As measured, Li2O2 (P63/mmc) has a volume of 8.37 Å³/atom (diffraction). When hexagonal lithium peroxide is calculated with r2SCANh, the V/N is 7.9 A^3/atom.
We ran r2SCAN+U on BaSmCo2O5 (space group P4/mmm) and found that its V/N is 12.9 A^3/atom.
We ran r2SCAN+rVV10 on SrNi$_3$O$_6$ (space group Cm) and found that its V/N is 11.9 A^3/atom.
In experiments on Sr2Co2O5 (Ima2), the volume is 13.36 Å³/atom (diffraction). We ran r2SCAN+U on Sr$_2$Co$_2$O$_5$ (space group Pmc2$_1$) and found that its V/N is 13.3 A^3/atom.
When InMoF$_6$ (space group Imma) is calculated with r2SCAN, the V/N is 21.2 A^3/atom.
When UReB4 (space group Cmmm) (no spin) is calculated with r2SCAN, the V/N is 10.2 A^3/atom.
We ran r2SCAN+U on Ni$_3$Mn$_4$O$_8$ (space group R-3m) and found that its V/N is 10.4 A^3/atom.
When Ti3Ge (space group Pm-3m) is calculated with r2SCAN, the V/N is 16.0 A^3/atom.
We ran r2SCAN on KAu$_3$Se$_2$ (space group P-3m1) and found that its V/N is 28.5 A^3/atom.
When RbSrAlF$_6$ (space group P3m1) is calculated with HSE06, the V/N is 15.1 A^3/atom.
We ran r2SCAN on Ni$_3$V$_2$S$_6$ (space group P-31m) and found that its V/N is 15.2 A^3/atom.
When MgReB (space group Fddd) is calculated with r2SCAN, the V/N is 13.6 A^3/atom.
In the lab, YCo2B2 (I4/mmm) shows a volume of 11.84 Å³/atom (diffraction). We ran PBE on YCo$_2$B$_2$ (space group P-1) (NM calculation) and found that its V/N is 11.8 A^3/atom.
When ZrCu$_2$Be$_2$Al (space group Cmmm) is calculated with r2SCAN, the V/N is 12.8 A^3/atom.
We ran r2SCAN on Co$_4$Zn (space group P4$_1$2$_1$2) and found that its V/N is 11.4 A^3/atom.
We ran r2SCAN+rVV10 on Li$_4$TiS$_4$ (space group I-42m) and found that its V/N is 20.1 A^3/atom.
When Sr$_2$Sb$_2$O$_2$S$_3$ (space group C2/m) is calculated with r2SCAN, the V/N is 22.0 A^3/atom.
We ran r2SCAN on CoPd (space group Pm-3m) and found that its V/N is 13.7 A^3/atom.
When NiSbTe (space group P213) is calculated with r2SCAN, the V/N is 21.3 A^3/atom.
When lithium nickel oxide (space group P2/c) is calculated with PBE+U, the V/N is 8.8 A^3/atom.
Experimentally, Li4GeS4 (Pnma) has a volume of 18.59 Å³/atom (diffraction). We ran r2SCAN on lithium thiogermanate (space group P-1) and found that its V/N is 19.1 A^3/atom.
Measurements on TlS (I4/mcm) find a volume of 25.76 Å³/atom (diffraction). When thallium monosulfide (space group R3m) is calculated with r2SCAN, the V/N is 25.3 A^3/atom.
When Co2RhPt2 (space group P41212) is calculated with r2SCAN, the V/N is 13.5 A^3/atom.
Experiment gives LaCuGa3 (I4mm) a volume of 19.17 Å³/atom (293 K, diffraction). When LaCuGa$_3$ (space group I4mm) is calculated with PBE, the V/N is 19.6 A^3/atom.